YCd2Ga in Pmma / r2SCAN meta-GGA / formation energy -0.34 eV/atom
V7SiO20 in P1 / r2SCANh / volume 13.7 Å³/atom
Zn13SrS14 in P3 / r2SCANh / magnetic moment 0.00 μB/atom
GaZn2SbN4 in Pmn2_1 / an optimally tuned hybrid with spin-orbit coupling / calculated band gap 1.82 eV
foordite Nb2SnO6, interstitial hydrogen atom / r2SCAN, against HSE06's band edges / defect's donor level, below the conduction-band bottom 0.23 eV / defect's acceptor level, above the valence-band top 2.30 eV / defect's deepest level, from the nearer band edge 0.23 eV / formation energy of interstitial H⁺ at the valence-band top -0.51 eV
Mg2PBr in R-3m / r2SCAN meta-GGA / formation energy -1.08 eV/atom
Ga5CuSe4 in I-4 / r2SCAN+rVV10 / formation energy -0.33 eV/atom
NiFe3Zr2 in R-3m / r2SCAN meta-GGA / volume 14.5 Å³/atom
insoluble anhydrite (CaSO4) / AFQMC on the volume (with the RPA's size correction) / volume by AFQMC 12.64 Å³ per atom / correction by AFQMC to the volume 1.2 % / bulk modulus by AFQMC 68 GPa [lab value: volume = 12.73 Å³/atom (diffraction), bulk modulus = 56.1 GPa (anhydrite, adiabatic)]
tetragonal TiMg2O4, oxygen vacancy / the study of a defect (r2SCAN, against HSE06's band edges) / mid-gap formation energy of an O vacancy at the oxygen-poor limit -0.49 eV
Hg3MgCa2O6 in P6_3/mcm / r2SCAN meta-GGA / magnetic moment 0.00 μB/atom
Ga2CdSe4 in Pc, substitutional lanthanum impurity at the cadmium site / the study of a defect in HSE06 (with r2SCAN+rVV10's lattice and size correction) / defect's acceptor level by HSE06, above the valence-band top 2.42 eV
K2SbOF5 in C2/m, (001) surface / r2SCAN+rVV10 / surface energy 0.23 J/m2
HfScN2 in P4/mmm / DFT (PBEsol) / bulk modulus 253 GPa
Tl2GeO3 in P63/mmc / HSEsol / magnetic moment 0.00 μB/atom
Zn15EuGe16As24P8 in P1 / r2SCAN meta-GGA (remark: the magnetic order is undecided) / largest atomic moment 6.71 μB / magnetisation 0.06 T / lead of parallel spins over the best other order 0.0 meV per magnetic atom
BeMg3YB27 in Cm / r2SCAN meta-GGA / bulk modulus 183 GPa
Pt2MgSc in Fm-3m / r2SCAN meta-GGA / density 11.45 g/cm³ / energy above competing phases 13 meV/atom / cohesive energy 5.40 eV/atom / states at Fermi level 0.48 per eV per atom
Mo2AuN in R-3m, (0001) surface / PET-MAD / adsorption energy of whole H2 by a learned potential, which relaxed the structures -0.29 eV
TaS2Cl2 in P-1, interstitial hydrogen atom / r2SCAN+rVV10, against HSE06's band edges / defect's deepest level, from the nearer band edge 0.98 eV / defect's acceptor level, above the valence-band top 0.98 eV / formation energy of interstitial H⁺ at the valence-band top 1.49 eV
Ni7Si in P4_332, (111) surface / r2SCAN meta-GGA / surface energy 2.01 J/m2
Nb8Hg2N7 in P-3m1 / r2SCAN meta-GGA / volume 12.3 Å³/atom
CsScZr2SbTe in P4mm / r2SCAN meta-GGA / volume 29.1 Å³/atom
SrLa2O3S in R3m / r2SCAN meta-GGA / volume 19.2 Å³/atom